r2SCAN predicts that GaInS₂ in No. 140 has an average volume per atom of 23.0 Å³ per atom.

BEEF-vdW gives GaInPdRu in No. 47 an average volume per atom of 16.2 Å³ per atom.

HSE06 predicts that NbRuAl2 in P4/mmm has an average volume per atom of 14.9 Å³ per atom.

r2SCAN predicts that Li2Pb in Cmcm has an average volume per atom of 20.4 Å³ per atom.

PBEsol gives BeGePAs in No. 24 an average volume per atom of 18.4 Å³ per atom.

PET-OMat-S (machine-learned potential) predicts that hexagonal chromium disilicide has an average volume per atom of 11.9 Å³ per atom. Experimentally, it has a volume of 12.02 Å³/atom (diffraction).

BEEF-vdW predicts that γ-titanium aluminide in No. 123 (-1% strain applied along the [001] axis) has an average volume per atom of 16.1 Å³ per atom.

r2SCAN gives Hg₄BeSe₅ in No. 82 (under biaxial strain of -2% in the (001) plane) an average volume per atom of 26.0 Å³ per atom.

PBEsol+D3(BJ) predicts that LiCa2AgBr6 in R3 has an average volume per atom of 26.6 Å³ per atom.

r2SCAN gives Mo₃Nb₂Ta in No. 10 an average volume per atom of 16.7 Å³ per atom.

PBEsol predicts that In₃BN₂P₂ in No. 156 has an average volume per atom of 16.8 Å³ per atom.

r2SCAN predicts that MgHgSe₂ in No. 8 (at 4 GPa) has an average volume per atom of 25.9 Å³ per atom.

AM05 predicts that Ga₂AgLiS₄ in No. 82 has an average volume per atom of 20.6 Å³ per atom.

HSE06 gives lanthanum niobate in No. 88 an average volume per atom of 14.1 Å³ per atom. Measurements on LaNbO4 (C2/c) find a volume of 13.95 Å³/atom (diffraction).

MACE-MPA-0 (machine-learned potential) gives TlRb₃CsBr₅ in No. 1 an average volume per atom of 43.6 Å³ per atom.

PBEsol gives Zn₂Pt₄La in No. 139 an average volume per atom of 17.0 Å³ per atom.

PBEsol predicts that Ca₂MgF₆ in No. 162 (-1.5% strain applied along the [0001] axis) has an average volume per atom of 13.3 Å³ per atom.

vdW-DF3-opt2 predicts that In₂La₂Se₅S in No. 8 has an average volume per atom of 29.7 Å³ per atom.

MS0 gives In₆AgPt in No. 187 an average volume per atom of 23.2 Å³ per atom.

LAK gives PbSc in No. 63 an average volume per atom of 26.6 Å³ per atom.

PBEsol+D3 predicts that MgAgCsTe₂ in No. 119 (+3% strain applied along the [100] axis) has an average volume per atom of 32.0 Å³ per atom.

PBEsol gives TaCs₃Te₂Po₂ in No. 42 an average volume per atom of 47.8 Å³ per atom.

r2SCAN+D3(BJ)-ATM predicts that Ti₄S₅Te₃ in No. 156 has an average volume per atom of 22.5 Å³ per atom.

rev-vdW-DF2 gives TaMoRu3Ag3 in P-6m2 an average volume per atom of 15.3 Å³ per atom.

HSE06 predicts that LaBa₃ in No. 221 has an average volume per atom of 56.8 Å³ per atom.

HSE06 predicts that NbHfSi₂O₇ in No. 5 has an average volume per atom of 11.8 Å³ per atom.

PBEsol gives Sc₂OSeF₂ in No. 166 an average volume per atom of 13.0 Å³ per atom.

MS0 gives CsHBrI in No. 6 (remark: doubtful: it relaxed to a cell whose proportions differ from the given one's by over 8%) an average volume per atom of 45.9 Å³ per atom.

HISS predicts that AlHfC₂ in No. 123 (+2.4% strain applied along the [001] axis) has an average volume per atom of 11.5 Å³ per atom.

PET-OMat-S+D3(BJ) (machine-learned potential) predicts that BiSrCsBr₆ in No. 149 (under biaxial strain of -0.8% in the (112̄0) plane) has an average volume per atom of 42.5 Å³ per atom.

SCAN+rVV10 gives Ge2STe3 in Cm an average volume per atom of 33.2 Å³ per atom.

PBEsol predicts that In₅PdZr in No. 123 has an average volume per atom of 21.6 Å³ per atom.